Benchmark for Yb2Se3 (Fddd)

### Volume
| source | value | notes |
|---|---|---|
| r2SCAN+rVV10 | 27.48 Å³/atom | calculated |
| measured | 27.07 Å³/atom | 298 K, diffraction |

### Density
| source | value | notes |
|---|---|---|
| r2SCAN+rVV10 | 7.05 g/cm³ | calculated |
| measured | 7.33 g/cm³ | orthorhombic |

### Formation energy
| source | value | notes |
|---|---|---|
| r2SCAN+rVV10 | -1.845 eV/atom | calculated |
| measured | -965.7 kJ/mol, or -2.002 eV/atom | formation enthalpy, 298 K, direct synthesis calorimetry |